Simulation summary

Q: What does PET-OMat-S (machine-learned potential) give for orthorhombic CrVO$_4$ (-1.5% uniaxial strain along [001])?
A: The mean atomic volume is 12 Å3/atom.
Measurements on unstrained CrVO4 (Cmcm) find a volume of 11.38 Å³/atom (diffraction).

Q: What does DFT (r2SCAN) give for ScIn2AlN4 (P-42m)?
A: The conduction-band effective mass is 0.24 mₑ.

Task: estimate the DFT (PBEsol) result for HgInAlTe4 (I-4) (-1.2% uniaxial strain along [110]).
Answer: c 12.30 angstrom, crystallographic density D$_x$ 6.229 g/cc, mean NN distance 2.684 angstrom, minimum first-shell distance around Te 2.631 angstrom, longest center-to-vertex distance in the Te coordination polyhedron 2.825 angstrom and mean strain normal to the load axis 0.287 %

Task: estimate the DFT (PBEsol) result for MgZn$_4$O$_5$ (magnesium zinc oxide) (I$\bar{4}$m2) (at 5 GPa).
Answer: hole effective mass m$_h$* harmonically averaged over directions 0.658 mₑ

Task: estimate the SevenNet-0 (machine-learned potential) result for HfZrNb$_2$N$_4$ (hafnium zirconium niobium nitride) (P2/m).
Answer: lowest optical phonon frequency at Γ (imaginary shown as negative) -165.2 cm-1

Q: What does DFT (PBEsol) give for AgAu$_2$Sb$_2$ (silver gold antimonide) (I4/mmm)?
A: The formation energy is 0.2 eV per atom.

Q: What does r2SCAN+rVV10 give for KLaSn$_2$O$_6$ (potassium lanthanum tin oxide) (P4/mmm) (+2% biaxial strain in the (110) plane, other dimensions held)?
A: The conduction-band effective mass is 0.22 mₑ.

Q: What does DFT (PBEsol) give for a sheet of SnSSe?
A: The hole effective mass m$_h$* harmonically averaged over directions is 0.408 mₑ.

Task: estimate the DFT (PBE) result for KLiSO (P3m1).
Answer: mean atomic volume 21 Å3/atom

Task: estimate the DFT (r2SCAN) result for Pb$_2$FeTaO$_6$ (lead iron tantalum oxide) (P4/mmm) (remark: not the ground state).
Answer: net magnetic moment μ 0.5 Bohr magnetons per atom

Q: What does DFT (PBE) give for Pd$_2$GeSi (P2$_1$)?
A: The average DOS within approximately ±0.2 eV of the Fermi level is 0.296 states/eV per atom.

Q: What does PET-OMat-S+D3(BJ) (machine-learned potential) give for InGa$_3$S$_4$ (indium gallium sulfide) (P3m1)?
A: The mean atomic volume is 23 Å3/atom.

Task: estimate the revPBE result for intermetallic TiRh (P$\bar{6}$m2).
Answer: calculated electronic band gap 0.0 eV
In the lab, TiRh (phase not stated) shows a band gap of 0 eV (a metal, no gap).

Q: What does PET-OMAD-S (machine-learned potential) give for Mo$_3$SnS$_8$ (molybdenum tin sulfide) (P$\bar{6}$m2) (remark: doubtful: it includes the strain energy of another functional's geometry)?
A: The formation energy is -0.7 eV per atom.

Task: estimate the SevenNet-0 (machine-learned potential) result for I2P2SbTa (No. 187) (remark: doubtful: it includes the strain energy of another functional's geometry).
Answer: formation energy -0.2 eV per atom

Task: estimate the DFT (r2SCAN) result for chalcopyrite ZnGeAs2 (I-42d) (+4.5% biaxial strain in the (001) plane, other dimensions held).
Answer: mean NN distance 2.514 angstrom, minimum first-shell distance around Ge 2.506 angstrom and longest center-to-vertex distance in the Ge coordination polyhedron 2.506 angstrom

Q: What does DFT (r2SCAN) give for TaSSe (P$\bar{3}$m1) (P-3m1 order with 10% unlike pairs) (remark: doubtful: it includes the strain energy of another functional's geometry)?
A: The relative energy E$_{rel}$ (reference: P63mc ordering) is -1.090 meV atom⁻¹.

Task: estimate the PET-OMAD-S (machine-learned potential) result for MgAl$_4$HfN$_6$ (magnesium aluminum hafnium nitride) (Cm).
Answer: lowest optical phonon frequency at Γ (imaginary shown as negative) 174.7 cm-1

Task: estimate the DFT (PBEsol) result for S (P3121).
Answer: hole effective mass m$_h$* harmonically averaged over directions 0.888 mₑ, isotropic shear modulus μ (Hill approximation) 6.79 GPa, VRH-averaged elastic modulus E 17.05 GPa, single-crystal elastic constant C11 6.88 GPa and single-crystal elastic constant C12 2.54 GPa
In the lab, S (Fddd) shows a Young's modulus of 19.4 GPa. In the lab, S (amorphous, glassy) shows a shear modulus of 2.1 GPa (273 K).

Q: What does DFT (PBEsol) give for VMo2GeSi5 (I4mm)?
A: The average DOS within approximately ±0.2 eV of the Fermi level is 0.276 states/eV per atom.

Q: What does DFT (r2SCAN) give for BiCoS$_3$ (bismuth cobalt sulfide) (P4mm) (-1% uniaxial strain along [001])?
A: The calculated electronic band gap is 0.0 eV.

Q: What does DFT (PBEsol) give for LiAuAgAl (F-43m)?
A: The mean atomic volume is 16 Å3/atom.

Q: What does MACE-MPA-0 (machine-learned potential) give for intermetallic MnCo (R$\bar{3}$m)?
A: The mean atomic volume is 11 Å3/atom.

Q: What does DFT (PBE) give for ε1-Cu$_3$Ge (Pmmn)?
A: The formation energy is 0.0 eV per atom.